Computed values

Calculations on In2BiP (I-42d) with HSE06 yield an E_f of -0.16 eV atom⁻¹.

Calculations on TlCoTe2 (P-3m1) with r2SCAN+rVV10 yield an E_f of -0.18 eV atom⁻¹.

With r²SCAN, we obtain for Cu6AlGe (Pmm2) an E_f of -0.09 eV atom⁻¹.

With r²SCAN, we obtain for AlVO4 (P-1) an E_f of -2.86 eV atom⁻¹.

With r²SCAN, we obtain for CaSn2O5 (Cmcm) an E_f of -2.17 eV atom⁻¹.

Calculations on CaPdBi (Pnma) with r2SCAN+rVV10 yield an E_f of -0.82 eV atom⁻¹.

With r²SCAN, we obtain for HoFeO3 (Pnma) an E_f of -2.85 eV atom⁻¹. Experimentally, it has a formation enthalpy of -1364 kJ/mol, or -2.828 eV/atom (298.15 K, solid-state electrochemical cells and DSC).

With r²SCAN, we obtain for Li2Pd2Ge (R-3m) an E_f of -0.54 eV atom⁻¹.

Calculations on LaMg3Ga2 (C2/m) with r²SCAN yield an E_f of -0.41 eV atom⁻¹.

With r2SCAN+rVV10, we obtain for Ag2HgSiTe4 (I-4) an E_f of -0.10 eV atom⁻¹.

Calculations on Ba2PdSn3 (Fmmm) with r²SCAN yield an E_f of -0.76 eV atom⁻¹.

Calculations on Ca2Ni2In (Cmmm) with r²SCAN yield an E_f of -0.24 eV atom⁻¹.

Calculations on BaGa2SiSe6 (P1) with r2SCAN+rVV10 yield an E_f of -1.05 eV atom⁻¹.

With r²SCAN, we obtain for YNi4P2 (P42/mnm) an E_f of -0.86 eV atom⁻¹.

With r²SCAN, we obtain for Pr4SiSe3 (I4/mmm) an E_f of -1.87 eV atom⁻¹.

Calculations on CaHf3N4 (R-3m) with r²SCAN yield an E_f of -1.86 eV atom⁻¹.

With r²SCAN, we obtain for Cu2SiTe2Se (Cmc2_1) an E_f of -0.16 eV atom⁻¹.

Calculations on Y6Ga2N (Fm-3m) with r²SCAN yield an E_f of -0.69 eV atom⁻¹.

With r2SCAN+D4, we obtain for PtTe (R-3m) an E_f of -0.38 eV atom⁻¹.

With r2SCAN+D4, we obtain for alpha-Hg2MoO4 (C2/c) an E_f of -1.40 eV atom⁻¹.

Calculations on Mn2CoAl2B2 (Cmmm) with r²SCAN yield an E_f of -0.44 eV atom⁻¹.

Calculations on RbMoBr6 (R-3m) with r2SCAN+U+rVV10 yield an E_f of -0.86 eV atom⁻¹.

Calculations on Ag2SO3 (P2_1/c) with r²SCAN yield an E_f of -0.79 eV atom⁻¹. As measured, it has a formation enthalpy of -117.3 kcal/mol (298 K).

With r²SCAN, we obtain for YIrSi (Pnma) an E_f of -1.14 eV atom⁻¹.